Computed values

ScTaO₄ (scandium orthotantalate) in No. 65, -1% uniaxial strain parallel to [010] by PBEsol (remark: without LO-TO splitting) -> top optical phonon 818 cm⁻¹
Ni₉GaGe₂ in No. 139, I4/mmm configuration, 56% heteroatomic pairs by PBEsol -> net moment 0.03 μB per atom
BiCl₅ in No. 194 by HSE06+D3 -> computed band gap 1.79 eV
CrMn₂AlB₄ in No. 47 by HSE06 (remark: without LO-TO splitting) -> top optical phonon 943 cm⁻¹
ZnS in P63mc, +1.5% uniaxial strain along [1-100] by PBEsol -> volume 19.3 Å³ per atom [lab value: unstrained ZnS (16-layer polytype, P63mc): volume 19.78 Å³/atom (diffraction)]
CuAl₆ in No. 12, under 15 GPa by WC -> density of states within about 0.2 eV of the Fermi level 0.305 states/eV per atom
ZnAl₄As₄Te in No. 160 by r2SCAN -> volume 23.9 Å³ per atom
Zr3PO in R3, R3 order with 62% unlike pairs by PBEsol -> energy of formation -1.56 eV per atom
KSeO₄ in No. 2 by r2SCAN -> shear modulus (Hill average) 10.02 GPa, Young's modulus (Hill average) 25.49 GPa, Poisson's ratio (Hill average) 0.272, longitudinal speed of sound in a polycrystal 3.289 km/s, transverse speed of sound in a polycrystal 1.840 km/s
Zr₄AgIn₃ in No. 123 by SevenNet-0 (machine-learned potential) -> bulk modulus 103 GPa
Au₆In₅Bi in No. 155, +4.5% uniaxial strain parallel to [11̄00] by HSE06 -> volume 23.2 Å³ per atom
Ca₃SeO₆ in No. 148 by SevenNet-l3i5 (machine-learned potential) -> lowest optical phonon at the zone centre (negative if imaginary) 137.9 cm⁻¹
Ge₂Sn₂STe₃ in No. 47 by r2SCAN -> density 5.995 g/cm³, mean distance to the nearest neighbour 2.961 Å, lattice constant a 4.250 Å, lattice constant b 6.117 Å, lattice constant c 8.498 Å, mean distance from the Ge site to its 6 nearest neighbours 3.023 Å
Hf₄TiN₄ in No. 87 by PBEsol -> energy of formation -1.79 eV per atom
C₆H₁₄N₈NiO₂ in No. 14, under 4 GPa by rev-vdW-DF2 -> volume 7.6 Å³ per atom [lab value: C6H14N8NiO2 (P21/c) at ambient pressure: volume 8.97 Å³/atom (100 K, diffraction)]
Ti₆Y₂N in No. 164 by r2SCAN+SOC -> volume 18.9 Å³ per atom